We ran r2SCAN on Ru5RhPt2 (P3m1, No. 156) (+2.25% strain applied along the [11-20] axis) and found that its mean atomic volume is 14.2 Å³ per atom. We ran PET-OMat-S+D3(BJ) (machine-learned potential) on MgZnHg4S6 (Cm, No. 8) and found that its mean atomic volume is 24.1 Å³ per atom. When PdCo2Pt5Ni2 (P2/m, No. 10) (-1% strain applied along the [100] axis) is calculated with EAM (force field), the mean atomic volume is 13.2 Å³ per atom. We ran LDA on Xe (Im-3m, No. 229) and found that its mean atomic volume is 51.1 Å³ per atom. When U3O8 (Cmmm) (+2.25% biaxial strain in the (010) plane) is calculated with MS1, the mean atomic volume is 15.6 Å³ per atom. In experiments on unstrained U3O8 (C222), the volume is 15.08 Å³/atom (diffraction). When CaB2Se4 (Cccm, No. 66) is calculated with r2SCAN, the mean atomic volume is 21.1 Å³ per atom. When Nb3Ni2Si3Ge (Cm) is calculated with r²SCAN+rVV10, the mean atomic volume is 14.1 Å³ per atom. When Lu3O (P63/mcm, No. 193) (+0.8% isotropic strain within the (10-10) plane) is calculated with r2SCAN, the mean atomic volume is 21.7 Å³ per atom. We ran PBEsol on Hf3FeIr2 (P4/mmm, No. 123) (+2.4% isotropic strain within the (001) plane) and found that its mean atomic volume is 16.8 Å³ per atom. When Sr4CuAuAs2 (P4/mmm, No. 123) (ordered, space group P4/mmm, 100% unlike pairs) is calculated with PBEsol, the mean atomic volume is 26.1 Å³ per atom. When AlYMg2 (Fm-3m, No. 225) is calculated with OFR2, the mean atomic volume is 21.4 Å³ per atom. We ran MS1 on Nb2MnFeIr2Al2 (P-4m2, No. 115) and found that its mean atomic volume is 14.1 Å³ per atom. We ran r2SCAN on Ba6Bi3N2 (I4/mmm) and found that its mean atomic volume is 37.7 Å³ per atom. When PbNiC2O6 (R-3m, No. 166) is calculated with r2SCAN, the mean atomic volume is 11.5 Å³ per atom. When In2TeSe (P3m1, No. 156) is calculated with r²SCAN+D3(BJ), the mean atomic volume is 32.7 Å³ per atom. We ran rev-vdW-DF2 on Fe2WMoS8 (Imm2) and found that its mean atomic volume is 17.1 Å³ per atom.